First-principles data

In the lab, TaKO3 (Pm-3m) shows an electron mass of 0.8 m_e (perovskite, density-of-states, Seebeck coefficient).
Q: What does DFT-r2SCAN give for cubic TaKO3 (Pm-3m, no. 221)?
A: The electron effective mass is 0.42 m_e.

Task: estimate the MACE-MPA-0 (machine-learned potential) result for trigonal AlGaBN3 (P3m1, no. 156).
Answer: lowest optical phonon at the zone centre (negative if imaginary) 90.54 cm⁻¹

Task: estimate the DFT-PBE result for MgCo6Ga6 (P6/mmm) (remark: doubtful: it includes the strain energy of another functional's geometry).
Answer: formation energy -0.19 eV/atom

In the lab, As2O4 (phase not stated) shows a formation enthalpy of -800.1 kJ/mol, or -1.3821 eV/atom (298 K).
Q: What does TPSS give for AsO2 (P42/mnm) (remark: doubtful: it includes the strain energy of another functional's geometry)?
A: The formation energy is -0.87 eV/atom.

Task: estimate the PBE+U result for trigonal Cr5Sr5O14 (P-3m1, no. 164).
Answer: largest spin moment on one atom 2.850 μB

Task: estimate the DFT-r2SCAN result for an isolated sheet of Ga2TeSe (+1% in-plane uniaxial strain perpendicular to the shortest lattice vector).
Answer: mean distance to the nearest neighbour 2.506 Å, height between the outermost atoms 4.830 Å, shortest distance from Te to its first shell of neighbours 2.631 Å, longest distance from Te to its first shell of neighbours 2.637 Å and transverse strain in the plane -0.212 %

As measured, HgBr (I4/mmm) has a formation enthalpy of -206.9 kJ/mol for Hg2Br2 (tetragonal).
Task: estimate the SevenNet-0+D3(BJ) (machine-learned potential) result for tetragonal HgBr (I4/mmm, no. 139).
Answer: formation energy -0.58 eV/atom

Task: estimate the DFT (LDA) result for monoclinic Pb8SeTe7 (C2/m, no. 12) (uniaxially strained by -1.6% along [010]).
Answer: calculated smallest direct gap 0.460 eV

As measured, unstrained GaP (F-43m) has a Young's modulus of 140 GPa, a C11 of 141.4 GPa (single crystal, 300 K), a C12 of 62.53 GPa (single crystal, 300 K), a C44 of 70.47 GPa (single crystal, 300 K) and a Poisson's ratio of 0.31 (single crystal). As measured, unstrained GaP (zincblende, F-43m) has a shear modulus of 58 GPa (isotropic polycrystal average).
Q: What does PET-OMat-S (machine-learned potential) give for cubic GaP (F-43m, no. 216) (fixed GaAs cell)?
A: The shear modulus (Hill average) is 41.45 GPa, the Young's modulus (Hill average) is 90.75 GPa, the elastic constant C11 is 81.48 GPa, the elastic constant C12 is 15.23 GPa, the elastic constant C44 is 48.16 GPa and the Poisson's ratio (Hill average) is 0.095.

Q: What does DFT-PBE give for orthorhombic HfSi2O6 (C222, no. 21) (remark: doubtful)?
A: The hole mass (harmonic mean over directions) is 1.982 m_e.

Q: What does MACE-MPA-0 (machine-learned potential) give for tetragonal Al5PtCo2Ru2 (P4mm, no. 99)?
A: The shear modulus (Hill average) is 99.69 GPa, the Young's modulus (Hill average) is 255.1 GPa, the elastic constant C11 is 299.6 GPa, the elastic constant C12 is 136.9 GPa, the elastic constant C13 is 135.5 GPa and the elastic constant C33 is 321.3 GPa.

Q: What does DFT-PBEsol give for tetragonal NiLiO2 (P4/mmm, no. 123)?
A: The density of states within about 0.2 eV of the Fermi level is 0.688 states/eV per atom, the mean Fermi velocity is 3.542 10⁵ m/s, the shear modulus (Hill average) is 100.2 GPa, the Young's modulus (Hill average) is 256.2 GPa, the elastic constant C11 is 269.8 GPa and the elastic constant C12 is 161.4 GPa.

Experiment gives SrSe (Fm-3m) an optical gap of 3.73 eV (NaCl type, 300 K, absorption edge).
Q: What does GW (G₀W₀@PBE) give for rock-salt SrSe (Fm-3m, no. 225)?
A: The calculated band gap is 3.54 eV.

Task: estimate the DFT-PBE result for hexagonal ZnK6Se4 (P63mc, no. 186).
Answer: hole mass (harmonic mean over directions) 1.061 m_e

In the lab, MgB2H8 (γ, Ia-3d) shows a density of 0.5431 g/cm³.
Task: estimate the rev-vdW-DF2 result for trigonal MgB2H8 (P-3m1, no. 164).
Answer: lattice constant a 4.593 Å, lattice constant c 5.455 Å, density 0.900 g/cm³ and mean distance to the nearest neighbour 1.279 Å

As measured, NiZr2 (I4/mcm) has a volume of 18.47 Å³/atom (diffraction).
Task: estimate the DFT-r2SCAN result for C16 NiZr2.
Answer: volume 18.3 Å³/atom

In the lab, unstrained YLiCs2Cl6 (Fm-3m) shows a refractive index of 1.81 (at 305 nm).
Task: estimate the DFT-PBE result for elpasolite YLiCs2Cl6 (Fm-3m, no. 225) (uniaxially strained by -0.8% along [001]).
Answer: lowest optical phonon at the zone centre (negative if imaginary) 42.13 cm⁻¹, mean electronic relative permittivity 2.881, long-wavelength refractive index (mean over directions) 1.697 and birefringence (extraordinary less ordinary index) 0.000

Q: What does DFT-PBE give for tetragonal Pd2Si (I4/mmm, no. 139)?
A: The bulk modulus is 159 GPa.

Task: estimate the PBE+D3(BJ) result for trigonal ZrSSe (P3m1, no. 156) (fixed SnSSe cell).
Answer: lowest optical phonon at the zone centre (negative if imaginary) 112.7 cm⁻¹

Q: What does DFT-PBE give for monoclinic TiHfO4 (Pc, no. 7)?
A: The volume is 11.0 Å³/atom.

Q: What does AM05 give for GeSiO4 (F-43m)?
A: The shear modulus (Hill average) is 36.90 GPa, the Young's modulus (Hill average) is 100.6 GPa, the elastic constant C11 is 147.8 GPa, the elastic constant C12 is 109.8 GPa and the elastic constant C44 is 57.49 GPa.

Task: estimate the DFT-PBE result for orthorhombic WHfO5 (Pmn21, no. 31) (uniaxially strained by -1.2% along [100]).
Answer: longest distance from W to its first shell of neighbours 2.171 Å and mean transverse strain 0.341 %

Task: estimate the DFT-PBEsol result for MgZnTe2 (P3m1) (-2.4% biaxial strain in the (0001) plane).
Answer: calculated smallest direct gap 1.435 eV

In the lab, CuZr (amorphous) shows a shear modulus of 31.3 GPa and a Young's modulus of 83.5 GPa.
Task: estimate the DFT-PBEsol result for cubic CuZr (Pm-3m, no. 221).
Answer: density of states within about 0.2 eV of the Fermi level 1.352 states/eV per atom, mean Fermi velocity 3.041 10⁵ m/s, shear modulus (Hill average) 29.01 GPa, Young's modulus (Hill average) 81.00 GPa, elastic constant C11 147.3 GPa and elastic constant C12 120.7 GPa

Task: estimate the DFT-r2SCAN result for ScInO3 (P63/mmc).
Answer: lowest optical phonon at the zone centre (negative if imaginary) 72.23 cm⁻¹, mean electronic relative permittivity 4.250, long-wavelength refractive index (mean over directions) 2.062 and birefringence (extraordinary less ordinary index) -0.036

Task: estimate the DFT-PBE result for PbMnTe2 (C2/m) (on the lattice of CaMnTe2).
Answer: largest spin moment on one atom 4.154 μB

Task: estimate the DFT (LDA) result for orthorhombic CaSi6 (Cmcm, no. 63).
Answer: volume 17.9 Å³/atom

Task: estimate the DFT-PBEsol result for tetragonal CuO (P42/mmc, no. 131) (+1.5% equibiaxial strain in (001), other strain components zero).
Answer: calculated band gap 0.00 eV

Q: What does PBE+D3(BJ) give for orthorhombic BiK2SbF12 (Cmmm, no. 65) (uniaxially strained by +1.5% along [100])?
A: The energy relative to the unstrained cell is 0.225 meV/atom and the uniaxial stress, positive in tension is 0.359 GPa.

Q: What does rigid-ion Morse (force field) give for orthorhombic Ti2SrBaO6 (Amm2, no. 38) (+2.4% equibiaxial strain in (001)) (remark: doubtful; without LO-TO splitting)?
A: The highest zone-center phonon is 681 cm-1.

Q: What does GLLB-SC give for hexagonal AlInO3 (P63/mmc, no. 194)?
A: The calculated smallest direct gap is 4.946 eV.

As measured, ZnTe (F-43m) has a shear modulus of 23.5 GPa and a Young's modulus of 61.1 GPa.
Task: estimate the DFT-PBEsol result for wurtzite ZnTe (P63mc, no. 186).
Answer: shear modulus (Hill average) 23.57 GPa, Young's modulus (Hill average) 61.42 GPa, elastic constant C11 86.05 GPa, elastic constant C12 39.27 GPa and elastic constant C13 28.85 GPa